First-principles data

| formula | space group | case | lab value | method | remark | result |
|---|---|---|---|---|---|---|
| GaAgZr | #38 | - | - | DFT-HSE06 | - | V/N 18.3 Å^3/atom |
| InGa2Al3P6 | P-4m2 | - | - | PBEsol+D3 | - | V/N 21.0 Å^3/atom |
| GaInAsN | P3m1 | - | - | DFT-PBEsol | - | V/N 18.9 Å^3/atom |
| rocksalt CaO | - | ε_biax = +1.6% in the (111) plane, all other strains zero | unstrained CaO (Fm-3m): highest zone-centre phonon = 295 cm⁻¹ (infrared dielectric response) | DFT-PBEsol | without LO-TO splitting | top zone-centre optical mode 250 cm⁻¹ |
| ordered ZnTe0.75Se0.25 | #8 | - | - | DFT-HSE06 | - | calculated Eg 1.96 eV |
| AgCuTa | #129 | - | - | DFT-r2SCAN | - | V/N 15.7 Å^3/atom |
| InZnScLu | #139 | (110) biaxial strain, ε = -1.5% | - | SG4 | - | V/N 20.8 Å^3/atom |
| MoNa2O2Te2 | #15 | - | - | DFT-PBEsol | - | conduction-band effective mass 3.37 m₀ |
| TiSe2I2 | #12 | - | - | PET-OMat-S+D3(BJ) (machine-learned potential) | - | V/N 28.6 Å^3/atom |
| In2Si2O7 | C2/m | - | volume = 11.89 Å³/atom (300 K, diffraction) | PET-OMAD-S (machine-learned potential) | - | V/N 12.1 Å^3/atom |
| Zn2MnBa2As2O2 | #139 | - | - | PET-OMat-S (machine-learned potential) | - | lowest ω_opt(Γ) (< 0 if imaginary) 49.79 cm⁻¹ |
| RuNb2Ta2 | #139 | - | - | MACE-MPA-0 (machine-learned potential) | - | lowest ω_opt(Γ) (< 0 if imaginary) 78.76 cm⁻¹ |
| Nb3Ta2Ti | #123 | in the TiTa2Mo3 lattice | - | DFT-r2SCAN | - | lowest ω_opt(Γ) (< 0 if imaginary) 54.67 cm⁻¹ |
| ordered Hf0.5Ti0.5Se2 | #10 | (100) biaxial strain, ε = -2% | - | TM | - | N(E) within ~0.2 eV of EF 0.186 states/eV per atom |
| Bi4Ir4SeS3 | #146 | - | - | PET-MAD-S 1.6 (machine-learned potential) | - | aggregate shear-wave velocity VS 2.562 km s⁻¹; Debye characteristic temperature from elastic data 310.9 K |
| Pt2Ti2S6TeSe | #8 | - | - | HSE06+D3(BJ) | - | calculated Eg 0.42 eV |